* ordered W$_{0.5}$Mo$_{0.5}$N [Pmm2], biaxial ε$_∥$ = +2%, (010) plane: r2SCAN DOS near E$_F$ (about ±0.2 eV) 0.546 states/eV per atom, mean magnitude of the group velocity on the Fermi surface 5.317 10⁵ m/s
* CrTaSe$_4$ (chromium tantalum selenide) [P-6m2]: r2SCAN (remark: doubtful: a missing or small moment may come from starting with too little spin, or none) DOS near E$_F$ (about ±0.2 eV) 0.428 states/eV per atom
* Ni-Ga compound Ni$_3$Ga$_4$ [C2/m], applied [010]–[100] shear of +4.5%: PBEsol DOS near E$_F$ (about ±0.2 eV) 0.460 states/eV per atom, strain energy 2.981 meV per atom, shear stress component 1.509 GPa
* HfWAlC (hafnium tungsten aluminum carbide) [P-6m2], at 4 GPa: PBE DOS near E$_F$ (about ±0.2 eV) 0.530 states/eV per atom
* LaCuPb [P63/mmc]: PBEsol (remark: doubtful) DOS near E$_F$ (about ±0.2 eV) 0.286 states/eV per atom
* orthorhombic platinum silicide [Pnma], [100] axis strained uniaxially by +1%: PBEsol DOS near E$_F$ (about ±0.2 eV) 0.237 states/eV per atom, strain energy 0.984 meV per atom, σ (uniaxial, tension positive) 2.056 GPa
* ordered Sn$_{0.125}$Si$_{0.375}$Ge$_{0.5}$ [R3m]: PBEsol DOS near E$_F$ (about ±0.2 eV) 0.061 states/eV per atom
* TiNbN$_2$ (titanium niobium nitride) [P4/mmm]: PBEsol DOS near E$_F$ (about ±0.2 eV) 0.453 states/eV per atom, mean magnitude of the group velocity on the Fermi surface 8.023 10⁵ m/s
* PbGe2Si7 [R3m]: revPBE DOS near E$_F$ (about ±0.2 eV) 0.101 states/eV per atom
* NbMoN2 [P-6m2], at 20 GPa: PBEsol DOS near E$_F$ (about ±0.2 eV) 0.345 states/eV per atom
* hcp copper: LDA (VWN) DOS near E$_F$ (about ±0.2 eV) 0.321 states/eV per atom, mean magnitude of the group velocity on the Fermi surface 10.03 10⁵ m/s
* Cr-Ni compound CrNi$_3$ [R-3m], -3.6% biaxial (0001) strain at constant perpendicular cell length: LDA (VWN) DOS near E$_F$ (about ±0.2 eV) 1.627 states/eV per atom, mean magnitude of the group velocity on the Fermi surface 2.318 10⁵ m/s, maximum spin magnetic moment on a single atom 0.000 Bohr magnetons
* TaN [P63/mmc]: r2SCAN DOS near E$_F$ (about ±0.2 eV) 0.143 states/eV per atom
* I$_2$InP$_2$V [P-6m2], +1% biaxial (0001) strain at constant perpendicular cell length: MS2 DOS near E$_F$ (about ±0.2 eV) 0.400 states/eV per atom
* AlAs$_3$In$_4$N$_2$ [R3m]: r2SCAN+D3(BJ) DOS near E$_F$ (about ±0.2 eV) 0.132 states/eV per atom
* MgAgAs-type AuErSn: r2SCAN DOS near E$_F$ (about ±0.2 eV) 2.501 states/eV per atom, mean magnitude of the group velocity on the Fermi surface 0.399 10⁵ m/s, spin polarisation of the electronic states near the Fermi level -95.64 %, maximum spin magnetic moment on a single atom 2.819 Bohr magnetons
* Cr [Im-3m]: PBE (remark: doubtful) DOS near E$_F$ (about ±0.2 eV) 0.709 states/eV per atom, mean magnitude of the group velocity on the Fermi surface 5.165 10⁵ m/s, G$_{VRH}$ 123.0 GPa, polycrystalline Young's modulus (Hill) 318.9 GPa, elastic modulus C$_{11}$ 490.4 GPa, elastic modulus C$_{12}$ 144.9 GPa [measured: shear modulus 115 GPa (handbook value), Young's modulus 289 GPa (293 K), C11 350 GPa (single crystal, 300 K), C12 67.8 GPa (bcc, single crystal, 298 K)]
* Sn-Cu compound SnCu [P4/nmm]: PBEsol DOS near E$_F$ (about ±0.2 eV) 0.412 states/eV per atom, mean magnitude of the group velocity on the Fermi surface 9.271 10⁵ m/s
* CoVSe$_4$ (cobalt vanadium selenide) [Cmmm], at 5 GPa: revPBE DOS near E$_F$ (about ±0.2 eV) 0.699 states/eV per atom
* PtSn4 [Ccce], +0.5% biaxial strain in the (001) plane: rev-vdW-DF2 DOS near E$_F$ (about ±0.2 eV) 0.351 states/eV per atom, strain energy 0.353 meV per atom, avg. in-plane stress (+ = tension) 0.566 GPa
* HfSTe [P6$_3$mc]: PBE (remark: doubtful) DOS near E$_F$ (about ±0.2 eV) 0.226 states/eV per atom
* h-Al$_2$Ti, +1.5% biaxial (001) strain at constant perpendicular cell length: PBE DOS near E$_F$ (about ±0.2 eV) 0.456 states/eV per atom, strain energy 5.693 meV per atom, avg. in-plane stress (+ = tension) 3.581 GPa
* Hf$_3$S$_3$SeTe$_2$ [P31m]: LDA (remark: doubtful) DOS near E$_F$ (about ±0.2 eV) 0.122 states/eV per atom
* L12 Au$_3$Pd [Pm-3m]: PBEsol (remark: doubtful) DOS near E$_F$ (about ±0.2 eV) 0.318 states/eV per atom
* NbWS$_4$ (niobium tungsten sulfide) [Cm], biaxial ε$_∥$ = -2.4%, (100) plane: PBE+D3(BJ) DOS near E$_F$ (about ±0.2 eV) 0.474 states/eV per atom, strain energy 18.26 meV per atom, avg. in-plane stress (+ = tension) -6.902 GPa
* C$_2$Hf$_3$N$_3$Zr$_2$ [R3m]: LDA DOS near E$_F$ (about ±0.2 eV) 0.240 states/eV per atom
* BaNb3O6 [R3m], -1% uniaxial strain along [0001]: PBE DOS near E$_F$ (about ±0.2 eV) 0.312 states/eV per atom
* CPbSnTi [P3m1]: PW91 DOS near E$_F$ (about ±0.2 eV) 0.636 states/eV per atom, mean magnitude of the group velocity on the Fermi surface 2.622 10⁵ m/s
* ordered WGe$_{0.5}$Si$_{1.5}$ [Amm2], biaxial ε$_∥$ = -0.75%, (001) plane: PBE (remark: doubtful) DOS near E$_F$ (about ±0.2 eV) 0.120 states/eV per atom
* Pt-Pd-Fe compound PtPdFe$_2$ [Pmmm]: LDA DOS near E$_F$ (about ±0.2 eV) 0.703 states/eV per atom, mean magnitude of the group velocity on the Fermi surface 4.163 10⁵ m/s, spin polarisation of the electronic states near the Fermi level -48.67 %, maximum spin magnetic moment on a single atom 2.909 Bohr magnetons
* CNRuTi [P6$_3$mc], at 6 GPa: PBEsol DOS near E$_F$ (about ±0.2 eV) 0.442 states/eV per atom
* Ge$_6$PbSi [Amm2], [010] axis strained uniaxially by +1.6%: PBE (remark: doubtful: the k-mesh, or the interpolation on it, may be too coarse) DOS near E$_F$ (about ±0.2 eV) 0.097 states/eV per atom